Computed values

## ZrNiO3 (space group R-3, no. 148)
HSE12s results
total magnetic moment per atom: 0.4 Bohr magnetons per atom

## NaGdS2 (space group R-3m, no. 166)
r²SCAN results
total magnetic moment per atom: 1.8 Bohr magnetons per atom
measured: saturation moment per atom 1.8 μB (powder, 0.5 K, SQUID magnetometry)

## Co5W (space group Cmmm, no. 65), -1.2% biaxial strain in the (001) plane
r²SCAN results
total magnetic moment per atom: 0.9 Bohr magnetons per atom

## NiPt6Fe (space group P4/mmm, no. 123)
GGA-PBEsol results
total magnetic moment per atom: 0.2 Bohr magnetons per atom

## Ni5Au (space group C2/m, no. 12), at 16 GPa
HSE results
total magnetic moment per atom: 0.7 Bohr magnetons per atom

## IrCa3O6 (space group Fm-3m, no. 225)
PBEsol+SOC results
total magnetic moment per atom: 0.0 Bohr magnetons per atom

## HfGaCr3Se8 (space group R3m, no. 160), spins parallel
DFT-LDA results
total magnetic moment per atom: 0.7 Bohr magnetons per atom

## Mn2BaF6 (space group P-31m, no. 162), spins up-up-down
r²SCAN results
total magnetic moment per atom: 0.4 Bohr magnetons per atom